In4GeSb2Te (space group I-4, No. 82) by r2SCAN -> shear modulus μ 22 GPa, modulus of elasticity in tension 56 GPa
manganese gallium germanide (MnGaGe) (space group P4/nmm, No. 129), (001) slab by RPBE (remark: on (001), next to Ge and Mn) -> DFT-RPBE energy of side-by-side N2 dissociation products 2.63 eV
Sr3SiO5 (space group I4/mcm, No. 140) by r2SCAN -> heat of formation -3.22 eV per atom
ScSbS3 (space group Pnma) by HSE06 -> atomic volume 23.7 A^3/atom
hafnium indium antimonide (Hf10In3Sb3) (space group Fmm2, No. 42) by r2SCAN+rVV10 -> K_0 125 GPa
titanium nitride (TiN) by r2SCANh -> atomic volume 9.4 A^3/atom [expt.: volume = 9.51 Å³/atom (diffraction)]
ZnSrB2O5 (space group C2, No. 5) by the study of doping limits (r2SCAN, against HSE06's band edges) -> n-type doping limit below the conduction band minimum 1.26 eV, p-type Fermi level limit above E_v 1.29 eV, lesser of the p-type doping limit above E_V and the n-type doping limit below E_C 1.26 eV
niobium nitride (Nb5N6) (space group P6_3/mcm, No. 193) by PBEsol -> density 7.60 g/cm^3, energy relative to competing phases -41 meV per atom, DOS(E_F) 0.41 per eV per atom
SrGe2O5 (space group Cmce) by r2SCAN for the defects, against the other code's G0W0 band edges -> n-type dopability limit E_C − E_F (E_C from one-shot GW) 0.57 eV
nickel aluminum oxide (Ni3AlO6) (space group P2_1/m, No. 11) by r2SCAN -> shear modulus μ 79 GPa, modulus of elasticity in tension 199 GPa
CdHg2TeSe2 (space group Cmc2_1, No. 36) by r2SCAN+rVV10 -> density 7.20 g/cm^3, energy relative to competing phases 44 meV per atom, atomisation energy per atom 2.11 eV per atom, DOS(E_F) 0.00 per eV per atom
europium manganese oxide (EuMn2O5) (space group Pbam, No. 55), (201) slab by r2SCAN -> specific surface energy 1.05 J m-2
lithium chromium titanium oxide (LiCrTiO4) (space group Imma, No. 74) by r2SCAN -> magnetic moment 0.00 μB per atom
TiBi7Si8O28 (space group P1, No. 1) by r2SCAN -> atomic volume 13.2 A^3/atom
Hg3In2Se6 (space group R3) by r2SCAN+rVV10 -> calculated band gap 0.47 eV
barium platinum silicide (Ba2PtSi3) (space group Fmmm, No. 69) by r2SCAN -> K_0 66 GPa
Ti5Co3 (space group P4/mmm) by r2SCAN -> magnetic moment 0.24 μB per atom
Zr35Ti36OsAl36 (space group R-3m), no spin by r2SCAN -> heat of formation -0.36 eV per atom
thallium lead beryllium fluoride (Tl2PbBe2F8) (space group R-3m, No. 166), (11-20) slab, against: GaAs by r2SCAN+rVV10 (remark: the crystal distorts in a learned potential) -> IE (semilocal DFT) 7.72 eV, electron affinity (semilocal DFT) 2.72 eV
barium silver phosphide (BaAgP) (space group P6_3/mmc, No. 194) by r2SCAN+rVV10 -> calculated E_g (direct) 0.83 eV
calcium platinum nitride (Ca3PtN) (space group Pnma, No. 62), (100) slab by r2SCAN -> specific surface energy 0.78 J m-2
Zn2SiO4-II by r2SCANh -> calculated band gap 4.40 eV [expt.: Zn2SiO4 (willemite, R-3): band gap = 5.4 eV]
Bi4Te5Se (space group C2/m, No. 12) by r2SCAN+rVV10 -> atomic volume 35.0 A^3/atom
Cr-Co compound CrCo4 (space group I4/m, No. 87) by r2SCAN -> largest atom-resolved magnetic moment 2.42 μ_B, magnetisation μ_0M 0.92 T, modulus of the electron spin polarization P(E_F) 60 % [expt.: CrCo4 (phase not stated): saturation magnetisation = 0.5 T (film, approximate value)]
yttrium copper germanide (Y3CuGe3) (space group C2/m, No. 12) by r2SCAN -> atomic volume 20.9 A^3/atom
Hf2InN (space group P63/mmc), interstitial Al by r2SCAN -> single-atom aluminum binding energy in the host -2.89 eV, voltage for inserting one aluminum atom -0.96 V, relaxation volume of one Al interstitial 13.6 Å3, total magnetic moment of the cell with one extra Al atom relative to the pristine cell 0.00 μ_B
strontium iridium germanide (SrIr4Ge6) (space group I-42m, No. 121), (001) slab by r2SCAN -> work function φ 4.59 eV
Al2Ge2O7 (space group C2/c, No. 15) by r2SCAN -> elongation of the equilibrium crystal shape 1.141, flatness of the minimum-surface-energy crystal shape 1.07, area fraction of the dominant facet family in the Wulff shape 36 %, weighted surface energy of the Wulff shape 1.33 J m-2, nanoparticle formation energy (size 5 nm) -2.352 eV per atom, degree of sphericity of the equilibrium crystal habit 0.92
Ca2ZnSi2O7 (space group P-421m) by r2SCAN+rVV10 -> density 3.46 g/cm^3, energy relative to competing phases 5 meV per atom, atomisation energy per atom 5.99 eV per atom [expt.: density = 3.396 g/cm³ (hardystonite, single crystal, natural mineral with minor Mg, Mn, Fe)]
AlCuTeS (space group I2_12_12_1, No. 24) by the study of doping limits (r2SCAN, against HSE06's band edges) -> n-type doping limit below the conduction band minimum 0.832 eV
Ta-Pt compound TaPt (space group P4/mmm, No. 123), species: O2 by r2SCAN -> −ΔE_rxn for O2 uptake 8.40 eV per molecule, O2 uptake by weight in the first reaction step 5.3 %
strontium gallium oxide (Sr3Ga2O6) (space group I4/mmm, No. 139) by HSE06 (remark: without LO-TO splitting) -> highest Γ-point phonon frequency 659 1/cm